Formula  Symmetry  Method  Shear modulus [GPa]  Young's modulus E [GPa]  observed
Ag2HgSnSe2S2  C2  r2SCAN  13  37  -
In2CuBa8  C2/m  r2SCAN+rVV10  9  23  -
W3B2  P4/mbm  r2SCAN  196  495  -
Y2ZrO5  Pnma  r2SCAN  104  263  -
C1b SnPtMn  -  r2SCAN  31  86  -
Hf2ScN3  C2/m  r2SCAN  186  450  -
Zn2AgNd  Pnma  r2SCAN  27  73  -
magnesium manganese silicate  Pnma  r2SCAN+U  63  162  -
HgAg2Cl5  C2/c  r2SCAN+rVV10  6  16  -
InSmS3  Pnma  r2SCAN+rVV10  42  109  -
PdSc2  Fd-3m  r2SCAN  33  89  -
ordered CaTe0.5Se0.5  R3m  r2SCAN+rVV10  4  12  -
CCTO  Im-3  r2SCAN+U  124  314  Young's modulus = 256 GPa (powder, instrumented indentation)
Rb2K12Se7  R-3  r2SCAN  8  21  -
diphosphorus pentoxide  Fdd2  r2SCAN+rVV10  28  70  P2O5 (amorphous): shear modulus = 12.1 GPa, Young's modulus = 31.3 GPa (293 K)
La2ZrO5  Pnma  r2SCAN  62  163  -
Mo2Zn3O9  P21/m  r2SCAN+U  28  71  -
AsSe2  C2  r2SCAN+rVV10  9  24  -
FeGa2Al6  P-62m  r2SCAN  48  123  -
ferroelectric LiNbO3  R3c  r2SCAN  67  169  shear modulus = 68 GPa, Young's modulus = 170 GPa
Ta25Ba4O40  P2/m  r2SCAN  97  249  -
ordered InSb0.75As0.25  I-42m  r2SCAN+rVV10  24  61  -
BiHoO3  R3c  r2SCAN  28  71  -
In2Zn3Te6  R3  r2SCAN+U  19  48  -
Rh6Sr5O18  Im-3  r2SCAN  50  130  -
P4Se5  P21  r2SCAN+rVV10  8  19  -
PdZnLa2O6  P21/c  r2SCAN  60  159  -
TaLuC2  R-3m  r2SCAN  183  434  -
SrBi4Ti4O15  Cmc21  r2SCAN+rVV10  61  152  -
epsilon-dititanium nitride  -  r2SCAN  123  309  -
Sc3As2Se  Immm  r2SCAN  63  152  -
PbAu3O6  C2/m  r2SCAN  30  80  -